Calculated properties

Q: What does DFT (LDA) give for BiSbOS2 (P4/nmm)?
A: The average volume per atom is 20.3 Å³/atom.

Q: What does PET-MAD-S 1.6 (machine-learned potential) give for TiRh4Zn2Ge (P4/mmm)?
A: The lowest q = 0 optical phonon frequency ν_opt (minus sign if imaginary) is 112.7 cm^-1.

Q: What does rMGGAC give for Mo2VS4Se2 (P3m1)?
A: The magnetization M is 0.11 μ_B/atom.

Q: What does rSCAN give for MgZrIrAl (F-43m)?
A: The formation energy per atom is -0.72 eV per atom.

Q: What does r²SCAN0 give for Li2CdSiS2Se2 (Fmm2)?
A: The calculated bandgap energy is 3.96 eV.

Task: estimate the DFT-PBEsol result for CdMg3Se4 (I-42m).
Answer: average volume per atom 26.6 Å³/atom

Task: estimate the DFT (r2SCAN) result for tetragonal Mo5Si3 (I4/mcm) (pressurized to 2 GPa).
Answer: average volume per atom 14.1 Å³/atom
Experiment gives Mo5Si3 (I4/mcm) at ambient pressure a volume of 14.17 Å³/atom (diffraction).

Q: What does r²SCAN+D3(BJ) give for ZrS3 (Cmcm) (pressurized to 1.5 GPa)?
A: The average volume per atom is 20.5 Å³/atom.

Task: estimate the DFT (r2SCAN) result for Ti2TaIr (Ama2).
Answer: density of states within about 0.2 eV of the Fermi energy 0.928 states/eV per atom

Q: What does hybrid DFT (HSE06) give for In2AlSb3 (Cmcm) (remark: doubtful: it includes the strain energy of another functional's geometry)?
A: The formation energy per atom is 0.01 eV per atom.

Q: What does DFT (LDA) give for PdPt2NiGe2 (P3m1) (at 1.5 GPa)?
A: The density of states within about 0.2 eV of the Fermi energy is 0.386 states/eV per atom.

Task: estimate the r²SCAN+SOC result for PdAgZnGa (F-43m).
Answer: density of states within about 0.2 eV of the Fermi energy 0.275 states/eV per atom and mean magnitude of the group velocity on the Fermi surface 12.10 10⁵ m/s

Task: estimate the DFT (r2SCAN) result for HfTi2Cr2N5 (R3m) ((0001) biaxial strain, ε∥ = +2.4%, ε⊥ = 0).
Answer: density of states within about 0.2 eV of the Fermi energy 0.278 states/eV per atom, spin polarization ratio near the Fermi energy -6.59 %, maximum atom-resolved spin moment 2.591 μ_B, strain energy per atom 22.04 meV/atom and mean in-plane stress (negative in compression) 14.27 GPa

Task: estimate the MACE-MPA-0 (machine-learned potential) result for SrAg2GeS2Se2 (P1).
Answer: average volume per atom 24.4 Å³/atom

Task: estimate the DFT (r2SCAN) result for Pd6MnNiS8 (P2/m) (uniaxial [100] strain of -0.5%).
Answer: cell length a 6.354 Å, b 6.617 Å, unit-cell parameter c 6.542 Å, ρ_calc 6.095 g/cm3, average distance from each atom to its closest neighbor 2.306 Å and minimum first-shell distance around Ni 2.204 Å

Task: estimate the DD-RSH-CAM result for AlPGeS (P3m1).
Answer: calculated lowest direct bandgap 2.811 eV

Q: What does hybrid DFT (HSE06) give for MnFe5GeGa (Amm2) (+1.5% uniaxial strain along [010])?
A: The calculated bandgap energy is 0.00 eV.

Q: What does DFT-PBEsol give for Nb2Fe3 (I4/mmm)?
A: The density of states within about 0.2 eV of the Fermi energy is 0.813 states/eV per atom, the spin polarization ratio near the Fermi energy is 20.47 % and the maximum atom-resolved spin moment is 2.022 μ_B.

Task: estimate the DFT (r2SCAN) result for Ir2NiCuAl6 (Amm2) (pressurized to 10 GPa).
Answer: average volume per atom 12.8 Å³/atom

Q: What does r²SCAN0 give for thortveitite-type In2Si2O7 (pressurized to 3 GPa)?
A: The calculated lowest direct bandgap is 6.114 eV.

Q: What does DFT (r2SCAN) give for Y2Ga4AlInN8 (Amm2) (remark: doubtful)?
A: The hole conductivity effective mass (directional harmonic mean) is 2.388 m_0.

Task: estimate the GW (G0W0 from HSE06) result for C6H8Al2O4 (P-1) (uniaxial [001] strain of -1%).
Answer: calculated lowest direct bandgap 5.956 eV

Q: What does DFT (r2SCAN) give for Ag2BiAsSe4 (Imma)?
A: The cell length a is 7.973 Å, the b is 8.181 Å, the unit-cell parameter c is 11.39 Å, the ρ_calc is 7.287 g/cm3, the average distance from each atom to its closest neighbor is 2.816 Å and the minimum first-shell distance around Ag is 2.786 Å.

Q: What does DFT-PBEsol give for ZnGaSnSb3 (Imm2)?
A: The bulk modulus B is 48 GPa.